First-principles data

| Compound | Symmetry | Case | Method | Remark | Result | experiment |
|---|---|---|---|---|---|---|
| Ca3Cu4WO8 | R-3m | - | hybrid DFT (HSE06) | - | magnetic moment per atom 0.0 μ_B/atom | - |
| MoAlB MAB phase | - | - | DFT (r2SCAN) | - | bulk modulus B_0 226 GPa | bulk modulus 232.9 GPa (layered orthorhombic MoAlB, ceramic, 300 K, resonant ultrasound spectroscopy) |
| CuNbF8 | No. 13 | - | r2SCAN+rVV10 | - | shear modulus 17 GPa; E 43 GPa | - |
| ordered Ba0.5Sr0.5O2 | No. 123 | - | hybrid DFT (HSE06) | - | theoretical E_g^dir 4.17 eV; theoretical fundamental gap including spin–orbit effects 4.16 eV | - |
| EuPt2Si2 | I4/mmm | - | DFT (r2SCAN) | - | density ρ 11.16 g cm⁻³; E_hull (compound itself excluded from the hull) 73 meV per atom; cohesive energy E_c 5.57 eV per atom; N(E_F) 0.67 per eV per atom | - |
| LuCuSe2 | No. 186 | - | DFT (r2SCAN) | - | magnetic moment per atom 0.0 μ_B/atom | - |
| NiPt | No. 156 | - | DFT (r2SCAN) | - | bulk modulus B_0 226 GPa | - |
| (111) ScSb5O14 surface | No. 2 | on: cation | DFT (r2SCAN) | with the H2O and NH3 split | E_ads(H2O) − E_ads(NH3) on a metal or metalloid ion -0.40 eV | - |
| Ba2PtScO3 | No. 129 | - | DFT (r2SCAN) | - | theoretical band gap 0.0 eV | - |
| KNbSiO5 | No. 14 | - | DFT (r2SCAN) | - | density ρ 3.80 g cm⁻³; cohesive energy E_c 6.10 eV per atom | - |
| ordered MgTe0.5S0.5 | No. 122 | - | DFT (r2SCAN) | - | shear modulus 17 GPa; E 46 GPa | - |
| ordered Hg0.5Cd0.25Zn0.25S | No. 25 | - | DFT (r2SCAN) | - | mean atomic volume 24 Å^3/atom | - |
| (111) GaSi23 surface | No. 223 | - | DFT (r2SCAN) | - | E_surf 1.1 J m⁻² | - |
| (101) AgZn2AlS4 surface | No. 121 | slab: large | the study of adsorption in HSE06+D4 (starting from r2SCAN's structures) | - | HSE06-D4 adsorption energy of CO -0.61 eV | - |
| Ti2Re2Rh2AlSi2 | No. 139 | - | DFT (r2SCAN) | - | ΔE_f -0.8 eV per atom | - |
| KBa3CaB3N6 | R-3m | - | hybrid DFT (HSE06) | - | theoretical E_g^dir 3.68 eV; theoretical fundamental gap including spin–orbit effects 3.50 eV; density ρ 4.15 g cm⁻³; E_hull (compound itself excluded from the hull) -3 meV per atom | - |
| Be50C19N8 | P-31m | - | DFT (r2SCAN) | - | theoretical E_g^dir 2.57 eV | - |
| Sr15Ti16SnO48 | No. 146 | - | hybrid DFT (HSE06) | - | theoretical band gap 2.9 eV | - |
| Ga3Al2O6(AsO4) | No. 148 | - | DFT (r2SCAN) | - | ΔE_f -2.2 eV per atom | - |
| (11-20) Ca2AlSbO6 surface | No. 148 | - | DFT (r2SCAN) | - | E_surf 1.5 J m⁻² | - |
| (30-1) CuScS2 surface | No. 12 | - | DFT (r2SCAN) | - | E_surf 0.5 J m⁻² | - |
| ThPd4Pt8 | No. 139 | - | DFT (r2SCAN) | - | magnetic moment per atom 0.0 μ_B/atom | - |
| Li6Ca3MgP2N8 | P1 | - | DFT (r2SCAN) | - | shear modulus 44 GPa; E 108 GPa | - |
| (10-10) Ca2IrGa3 surface | No. 194 | - | DFT (r2SCAN) | on (10−10), C next to Ca, H to Ca and Ga | dissociative adsorption barrier of gas-phase CH4 (r2SCAN) 0.92 eV; r2SCAN E_act for CH4_ads dissociation 1.07 eV; energy of the CH4 dissociation transition state with the r2SCAN functional 0.92 eV | - |
| PtTeO3 | No. 62 | - | HSE06+D3 | - | mean atomic volume 14 Å^3/atom | - |
| Ba3Sc2Cr2As2O5 | No. 139 | - | DFT (r2SCAN) | - | ΔE_f -2.5 eV per atom | - |
| GeOsSe | No. 31 | - | r2SCAN+rVV10 | - | bulk modulus B_0 162 GPa | - |
| In2Al3P5 | Cmc21 | - | DFT (r2SCAN) | - | density ρ 3.44 g cm⁻³; E_hull (compound itself excluded from the hull) 14 meV per atom; cohesive energy E_c 3.83 eV per atom | - |
| CaPd3Ti4O12 | Im-3 | - | DFT (r2SCAN) | - | E_ST (electron) 0.12 eV; electron polaron level below the CBM 0.79 eV | - |
| HfZr2GeO8 | No. 121 | - | DFT (r2SCAN) | - | density ρ 7.11 g cm⁻³; E_hull (compound itself excluded from the hull) 5 meV per atom; cohesive energy E_c 6.98 eV per atom | - |
| LiPt2Al | P4/mmm | (001) surface | DFT (r2SCAN) | - | E_surf 1.7 J m⁻² | - |
| (001) In3O2(OH)4F surface | No. 11 | - | HSE06, as a correction to r2SCAN+rVV10 | - | E_vac − E_VBM (HSE06) 9.32 eV; EA (HSE06, most stable surface) 5.21 eV | - |